DFT results

* LaBiNi2O6 in R3, double counting: following, kelvin: 600: PBEsol+DMFT at 600 K percentage of magnetic-ion-derived states at the poorer edge of the DMFT gap Eg, reported as 0 if Eg is zero or set by a wide band 4 %
* tetragonal PdSrGe2As in I4mm, no. 107: r²SCAN formation enthalpy -0.62 eV/atom
* rhombohedral RuNaF6 in R-3, no. 148: r²SCAN density 3.40 g/cc, energy relative to competing phases -145 meV atom⁻¹, cohesion energy 3.91 eV/atom
* orthorhombic V2SrO6 in Cmc21, no. 36, no spin: r2SCAN+rVV10 calculated direct gap Eg^dir 3.14 eV
* TlCoF3 in P4/mmm: r2SCAN+rVV10 average volume per atom 13.8 Å^3/atom
* hexagonal ScAgO2 in P63/mmc, no. 194: PBE calculated direct gap Eg^dir 2.60 eV
* orthorhombic CrTlCl3 in Cmcm, no. 63: PBE formation enthalpy -1.01 eV/atom
* monoclinic FeMnGe2 in P21, no. 4: r²SCAN maximum local moment m_max 2.97 μ_B, saturation magnetic polarisation Js 1.01 T, absolute value of the spin polarization at EF 3 %, energy gain of the FM state over the most stable alternative spin configuration 9 meV per magnetic atom
* trigonal Ni2Hg3Te2Cl6 in P-3m1, no. 164: r²SCAN calculated band gap 2.24 eV
* ThMn2Al3 in P6/mmm: r²SCAN density 6.45 g/cc, cohesion energy 4.27 eV/atom, N(EF) 0.503 per eV per atom
* Cu2MgSiS4 in Cmcm: r²SCAN calculated band gap 2.11 eV [measured: Cu2MgSiS4 (Pmn21): band gap 3.2 eV (powder, UV/Vis/NIR diffuse reflectance)]
* La2MgTiO6 in P21/c: DD-r2SCANH with spin-orbit coupling excess of the smallest direct bandgap over the fundamental bandgap at the DD-r2SCANH level 0.00 eV
* orthorhombic FeAgOF2 in Imma, no. 74: r²SCAN density 6.10 g/cc, energy relative to competing phases 43 meV atom⁻¹, cohesion energy 4.12 eV/atom
* B2 OsZr: r²SCAN formation enthalpy -0.62 eV/atom
* tetragonal HfLiPS in P4/nmm, no. 129: r2SCAN+rVV10 density 5.59 g/cc, energy relative to competing phases 178 meV atom⁻¹, cohesion energy 5.05 eV/atom, N(EF) 0.08 per eV per atom
* rhombohedral MoTeO6 in R-3, no. 148: r²SCAN formation enthalpy -1.45 eV/atom